Computed values

DFT (PBEsol) gives Ta2Pt (space group P4/nmm) a cell volume per atom of 16.8 Å3/atom.

HSEsol gives tetragonal CuTaGeSi (space group P4/nmm, tetragonal) a cell volume per atom of 14.2 Å3/atom.

DFT-LDA predicts that trigonal Ge3SeTe2 (space group P3m1, trigonal) (biaxially strained by +2.4% in the (0001) plane) has a cell volume per atom of 25.1 Å3/atom.

BLYP predicts that tetragonal CuIr2Ta (space group I4/mmm, tetragonal) has a cell volume per atom of 15.5 Å3/atom.

BEEF-vdW gives Ba3In2O6 (space group I4/mmm) (+2% biaxial strain in the (110) plane) a cell volume per atom of 18.6 Å3/atom. When unstrained Ba3In2O6 (I4/mmm) is measured, the volume is 17.33 Å³/atom (diffraction).

HISS predicts that tetragonal AgIn3Au2 (space group P-4m2, tetragonal) has a cell volume per atom of 22.7 Å3/atom.

SevenNet-0 (machine-learned potential) gives GaMoO4F (space group P4/nmm) a cell volume per atom of 13.9 Å3/atom.

r2SCAN meta-GGA predicts that SrO4 (space group C2/c) has a cell volume per atom of 12.4 Å3/atom.

MACE-MPA-0 (machine-learned potential) predicts that orthorhombic Co5Ge (space group Amm2, orthorhombic) has a cell volume per atom of 11.2 Å3/atom.

r2SCAN meta-GGA gives tetragonal Al2GaN3 (space group I4/mmm, tetragonal) (biaxially strained by +1.6% in the (001) plane) a cell volume per atom of 8.8 Å3/atom.

DFT (PBEsol) gives orthorhombic IrSrO3 (space group Imma, orthorhombic) a cell volume per atom of 12.1 Å3/atom.

PET-OMAD-S (machine-learned potential) predicts that orthorhombic AgAsS (space group Pnma, orthorhombic) has a cell volume per atom of 22.8 Å3/atom.

r2SCAN meta-GGA gives In2Al5Sb7 (space group R3m) a cell volume per atom of 31.0 Å3/atom.

r2SCAN meta-GGA predicts that rhombohedral BiFe2NaO6 (space group R3, rhombohedral) has a cell volume per atom of 10.9 Å3/atom.

r2SCAN meta-GGA predicts that orthorhombic AlGaNAs (space group P2221, orthorhombic) (biaxially strained by -1% in the (010) plane) has a cell volume per atom of 15.9 Å3/atom.

TM gives tetragonal Mg2SSe (space group P-4m2, tetragonal) a cell volume per atom of 24.5 Å3/atom.

r2SCAN meta-GGA predicts that tetragonal AlScN2 (space group P4/mmm, tetragonal) (8 GPa) has a cell volume per atom of 9.7 Å3/atom.

Stillinger-Weber (force field) predicts that trigonal ZnCd2S2Te (space group P3m1, trigonal) has a cell volume per atom of 25.7 Å3/atom.

DFT (PBEsol) predicts that monoclinic Al2In3As3P2 (space group Cm, monoclinic) has a cell volume per atom of 24.8 Å3/atom.

PET-OMAD-S (machine-learned potential) predicts that monoclinic Al5GaSb5As (space group Cm, monoclinic) has a cell volume per atom of 27.9 Å3/atom.

DFT (PBEsol) gives rhombohedral IrLa2Ca (space group R3m, rhombohedral) a cell volume per atom of 35.6 Å3/atom.

r2SCAN+D4+SOC gives alpha-As2Te3 (space group C2/m) (+1% biaxial strain in the (001) plane) a cell volume per atom of 29.9 Å3/atom. Experimentally, unstrained As2Te3 (C2/m) has a volume of 28.47 Å³/atom (diffraction).

BEEF-vdW predicts that rhombohedral LaClBrI (space group R3m, rhombohedral) has a cell volume per atom of 37.9 Å3/atom.

AM05 predicts that Zn4TeSe3 (space group Pm-3m) has a cell volume per atom of 19.5 Å3/atom.